First-principles data

DFT (r2SCAN) run on CeUPu2N4 (P2/m, No. 10) finished: mean atomic volume = 15 Å^3/atom
r2SCAN+rVV10 run on Tl2PmP2S7 (C2/m, No. 12) finished: mean atomic volume = 25 Å^3/atom
DFT (r2SCAN) run on RhGeS (P21) finished: mean atomic volume = 16 Å^3/atom
r2SCAN+rVV10 run on BaSnS2 (P2_1/m, No. 11) finished: mean atomic volume = 29 Å^3/atom [measured: BaSnS2 (P21/c): volume 28.57 Å³/atom (diffraction)]
DFT (r2SCAN) run on Tm2Os3Ga10 (P4/mbm, No. 127) finished: mean atomic volume = 16 Å^3/atom
DFT (r2SCAN) run on SrNi3In2 (P6/mmm, No. 191) finished: mean atomic volume = 18 Å^3/atom
DFT (r2SCAN) run on Nb14WAl (P4/mmm, No. 123) finished: mean atomic volume = 18 Å^3/atom
r2SCAN+rVV10 run on CuAs7PS7Cl (P21/c) finished: mean atomic volume = 25 Å^3/atom [measured: volume 24.95 Å³/atom (123 K, diffraction)]